- SnPbBiSbO4Cl2 (Cm), 2 + 2 superlattice: LAK electron effective mass 0.43 mₑ
- NdPt2Ge2 (No. 139): MACE-MPA-0 (machine-learned potential) cell volume per atom 19.2 Å³/atom
- Zr2SnPt (C2/m), 4 + 4 superlattice: MACE-MPA-0 (machine-learned potential) formation enthalpy -0.72 eV atom⁻¹
- C15 ZrV2: vdW-DF2 compression modulus 129 GPa [measured: bulk modulus = 135.1 GPa (resonant ultrasound spectroscopy)]
- RuC2 (No. 59): AM05 mean density of states in a window of roughly ±0.4 eV centred on E_F 0.562 states/eV per atom
- Ta2Nb2C3 (No. 166), superlattice with 2/2 periodicity: TASK mean density of states in a window of roughly ±0.4 eV centred on E_F 0.262 states/eV per atom
- BaSrEuBi2 (No. 10), superlattice with 1/1 periodicity: TASK largest single-site spin moment (m_max) 6.665 Bohr magnetons
- VCrN (No. 162), superlattice with 2/2 periodicity: DFT-LDA cell volume per atom 9.5 Å³/atom